DFT results

formula  symmetry  case  functional  result  experimental value
KP4N7  Pnma  gap: HSE06, wavelength: 589, thickness: 500  r²SCAN with independent particles and HSE06's gap, at 589 nm  refractive index n at 589 nm (below the direct band gap) 1.96; refractive-index anisotropy Δn at 589 nm (when below the direct energy gap) 0.041  -
SrMnBi2  I4/mmm  -  PBE  volume per atom 30.3 Å³/atom  volume = 30.32 Å³/atom (diffraction)
DyRh2Be2  #164  -  PBE  volume per atom 15.9 Å³/atom  -
AgSH (silver(I) hydrosulfide)  #76  -  r2SCAN  volume per atom 19.0 Å³/atom  -
NaLi2AlF6  #146  -  r²SCAN+rVV10  computed electronic band gap 8.78 eV  -
KAuSe  Cmcm  -  HSE06  computed electronic band gap 2.80 eV  -
YbAl2O4Cl  #123  -  PBEsol  f → unoccupied band transition energy within Hubbard-I 6.1 eV  -
La2CuAu2Al5  #72  -  r2SCAN  volume per atom 20.3 Å³/atom  -